{"formula": "LiCaCrF6", "sg": "P-31c", "xc": "r2SCAN meta-GGA", "average volume per atom [A^3/atom]": 12.2}
{"formula": "NaTl₂Bi", "sg": "P4/mmm", "xc": "r2SCAN meta-GGA", "average volume per atom [A^3/atom]": 29.3}
{"formula": "CaBeAsH", "sg": "P3m1", "xc": "DFT (PBE)", "average volume per atom [A^3/atom]": 14.7}
{"formula": "KCaP", "sg": "P6̄m2", "xc": "HSEsol", "average volume per atom [A^3/atom]": 33.6}
{"formula": "CaScMoO4", "sg": "P4122", "xc": "r2SCAN+U", "average volume per atom [A^3/atom]": 13.5}
{"formula": "CsGaI3", "sg": "Pm-3m", "xc": "r2SCAN+rVV10", "average volume per atom [A^3/atom]": 39.0}
{"formula": "Pu3PbB", "sg": "Pm-3m", "xc": "r2SCAN meta-GGA", "average volume per atom [A^3/atom]": 24.9}
{"formula": "AgMnF5", "sg": "C2/c", "xc": "r2SCAN meta-GGA", "average volume per atom [A^3/atom]": 14.2}
{"formula": "NaAgZr2F11", "sg": "P-1", "lab value": "volume = 14.99 Å³/atom (diffraction)", "xc": "DFT (PBE)", "average volume per atom [A^3/atom]": 16.0}
{"formula": "TaRhGe", "sg": "F4̄3m", "xc": "r2SCAN meta-GGA", "average volume per atom [A^3/atom]": 17.4}
{"formula": "Mn₄Al₅Si₃", "sg": "P4mm", "xc": "r2SCAN meta-GGA", "average volume per atom [A^3/atom]": 12.2}
{"formula": "CoFeO₂", "sg": "P2₁/m", "xc": "r2SCAN meta-GGA", "average volume per atom [A^3/atom]": 9.4}
{"formula": "CsAlSbCl₇", "sg": "Cc", "xc": "DFT (PBE)", "average volume per atom [A^3/atom]": 39.1}
{"formula": "LiFeTe2", "sg": "I-42d", "xc": "r2SCAN+rVV10", "average volume per atom [A^3/atom]": 28.8}
{"formula": "BaCaTc2O6", "sg": "R32", "xc": "HSE06 hybrid DFT", "average volume per atom [A^3/atom]": 12.4}
{"formula": "Rb2LuIO6", "sg": "Fm-3m", "xc": "r2SCAN meta-GGA", "average volume per atom [A^3/atom]": 14.0}
{"formula": "Gd₃B₂N₄", "sg": "Immm", "xc": "r2SCAN meta-GGA", "average volume per atom [A^3/atom]": 12.4}
{"formula": "LiPO₃", "sg": "Pbcm", "lab value": "LiPO3 (P21/c): volume = 11.91 Å³/atom (diffraction)", "xc": "r2SCAN meta-GGA", "average volume per atom [A^3/atom]": 11.8}
{"formula": "LiMn₂O₄", "sg": "R3̄m", "lab value": "LiMn2O4 (Fd-3m): volume = 10.02 Å³/atom (diffraction)", "xc": "r2SCAN+U", "average volume per atom [A^3/atom]": 10.2}
{"formula": "Na5Mn4Fe2Sb6", "sg": "P1", "xc": "r2SCAN meta-GGA", "average volume per atom [A^3/atom]": 25.3}
{"formula": "WO3", "sg": "R3c", "lab value": "WO3 (P21/c): volume = 13.22 Å³/atom (diffraction)", "xc": "optB86b-vdW", "average volume per atom [A^3/atom]": 13.2}
{"formula": "NpB₄", "sg": "P4/mbm", "xc": "r2SCAN meta-GGA", "average volume per atom [A^3/atom]": 10.3}
{"formula": "Ba₃PbHf₂O₉", "sg": "P3̄m1", "xc": "r2SCANh", "average volume per atom [A^3/atom]": 14.8}
{"formula": "Cs₂BaS₂", "sg": "R3̄m", "xc": "r2SCAN+rVV10", "average volume per atom [A^3/atom]": 39.8}
{"formula": "BaSrCo₂O₅", "sg": "Pmmm", "xc": "r2SCANh", "average volume per atom [A^3/atom]": 13.1}
{"formula": "Nb₅Si₃C Nowotny phase", "xc": "DFT (PBE)", "average volume per atom [A^3/atom]": 14.8}
{"formula": "MgNiI₂", "sg": "P3m1", "xc": "r2SCAN+rVV10", "average volume per atom [A^3/atom]": 26.3}
{"formula": "Na₂TlAs", "sg": "Fm3̄m", "xc": "r2SCAN meta-GGA", "average volume per atom [A^3/atom]": 23.6}
{"formula": "EuNiIn2", "sg": "Cmcm", "lab value": "volume = 22.41 Å³/atom (diffraction)", "xc": "r2SCAN meta-GGA", "average volume per atom [A^3/atom]": 22.1}
{"formula": "NaBF₄", "sg": "I4̄", "lab value": "NaBF4 (Cmcm): volume = 12.11 Å³/atom (diffraction)", "xc": "DFT (PBE)", "average volume per atom [A^3/atom]": 22.3}
{"formula": "Ce₂Rh₃Ge₅", "sg": "Ibam", "xc": "r2SCAN meta-GGA", "average volume per atom [A^3/atom]": 18.4}
{"formula": "Cu₂MgTiS₄", "sg": "Pmn2₁", "xc": "r2SCAN meta-GGA", "average volume per atom [A^3/atom]": 19.6}